Simulation summary

Task: estimate the LDA result for AlGaNP (P3m1, No. 156) (-1% (10-10) biaxial strain).
Answer: atomic volume 15 Å^3/atom

Q: What does r²SCAN give for Ge2SiN4 (Pm, No. 6)?
A: The atomic volume is 12 Å^3/atom.

Task: estimate the GGA-PBE result for ordered W0.75Mo0.25O3 (P4, No. 75) (-2% (001) biaxial strain).
Answer: elastic strain energy 4.638 meV atom⁻¹ and mean biaxial stress (tension positive) -2.822 GPa

Q: What does rSCAN give for calcium difluoride (CaF2) (Fm-3m, No. 225)?
A: The calculated smallest valence-to-conduction band gap at the same k-point is 8.231 eV.
Experimentally, CaF2 (Fm-3m) has a smallest direct gap of 12.1 eV (far-UV reflectance).

Q: What does GGA-PBEsol give for In3Ga2AlN6 (P3m1) (-1.5% uniaxial strain along [11-20])?
A: The elastic strain energy is 1.931 meV atom⁻¹ and the axial stress under uniaxial loading (tensile positive) is -3.030 GPa.

Q: What does GGA-PBEsol give for aluminium arsenide (AlAs)?
A: The energy relative to wurtzite is -5.05 meV atom⁻¹.

Q: What does r²SCAN give for ordered Zr0.5Ti0.5N (P-6m2, No. 187) (-0.75% (0001) biaxial strain)?
A: The electronic density of states near the Fermi level (within about 0.2 eV) is 0.288 states/eV per atom, the elastic strain energy is 2.653 meV atom⁻¹ and the mean biaxial stress (tension positive) is -4.693 GPa.

Task: estimate the r²SCAN result for BiOBr (Pnma).
Answer: unit-cell parameter a 7.400 angstrom, unit-cell parameter b 3.913 angstrom, unit cell dimension c 9.299 angstrom, mass density 7.521 g/cm³, nearest-neighbor distance averaged over all atoms 2.459 angstrom and minimum first-shell coordination distance d_min of Bi 2.155 angstrom
Experimentally, BiOBr (tetragonal, P4/nmm) has a density of 8.08 g/cm³ (298 K).

Q: What does r²SCAN give for marcasite-type osmium diantimonide?
A: The enthalpy of formation is -0.1 eV per atom.
As measured, OsSb2 (Pnnm) has a formation enthalpy of -22.2 kJ/mol (powder, high-temperature direct synthesis calorimetry).

Q: What does PBE+D3(BJ) give for tripotassium arsenide (K3As) (Fm-3m, No. 225)?
A: The calculated band gap E_g is 0.7 eV.

Q: What does LDA give for BiSbSe2Te (R3m, No. 160)?
A: The enthalpy of formation is -0.2 eV per atom.

Task: estimate the GGA-PBE result for FeCoZnSi (F-43m) (at 3 GPa).
Answer: calculated band gap E_g 0.0 eV

Task: estimate the PBEsol+D3(BJ) result for gamma-phosphorus(V) nitride (Imm2, No. 44) (-2.4% (001) biaxial strain) (remark: doubtful).
Answer: hole effective mass (harmonic mean over directions) 1.056 mₑ

Task: estimate the LDA result for Ni3Co2Fe (P2/m, No. 10).
Answer: atomic volume 10 Å^3/atom

Task: estimate the PBE+D3(BJ) result for Zn7SSe6 (Imm2, No. 44).
Answer: hole effective mass (harmonic mean over directions) 0.271 mₑ

Q: What does GGA-PBE give for Au5Sr (P6/mmm, No. 191)?
A: The D(E_F) is 0.338 states/eV per atom.

Task: estimate the r²SCAN result for Pt2W3Si4 (C2/m, No. 12).
Answer: mass density 13.47 g/cm³, nearest-neighbor distance averaged over all atoms 2.585 angstrom, unit-cell parameter a 12.66 angstrom, unit-cell parameter b 4.585 angstrom, unit cell dimension c 4.557 angstrom and interaxial angle β in the conventional cell 100.9 degrees

Q: What does r2SCAN+rVV10 give for Ga4N (P-43m, No. 215)?
A: The electronic density of states near the Fermi level (within about 0.2 eV) is 0.454 states/eV per atom.

Q: What does r2SCAN+D3(BJ) give for WReSnNbS8 (Pmm2, No. 25)?
A: The calculated band gap E_g is 0.0 eV.

Task: estimate the LDA result for ordered AlAs0.5Sb0.5 (R3m, No. 160).
Answer: atomic volume 26 Å^3/atom

Q: What does GGA-PBEsol give for ordered HfSi0.75Ge0.25 (P2/m, No. 10) (at the lattice parameters of Ti4Si3Ge)?
A: The nearest-neighbor distance averaged over all atoms is 2.602 angstrom and the mean distance between the hafnium site and the 12 closest atoms is 2.754 angstrom.

Task: estimate the PET-OMat-S (machine-learned potential) result for PtTaMn6N2 (P4/mmm, No. 123).
Answer: incompressibility 133 GPa

Task: estimate the PET-OMat-S (machine-learned potential) result for ordered Ta0.6Nb0.4C (C2/m, No. 12) (remark: without LO-TO splitting).
Answer: highest phonon wavenumber at q = 0 (without LO–TO splitting) 631 cm⁻¹

Q: What does GGA-PBE give for ordered MgSn0.5Si0.5O3 (R3, No. 146)?
A: The unit-cell parameter a is 5.086 angstrom, the unit cell dimension c is 13.78 angstrom, the mass density is 4.702 g/cm³ and the nearest-neighbor distance averaged over all atoms is 1.898 angstrom.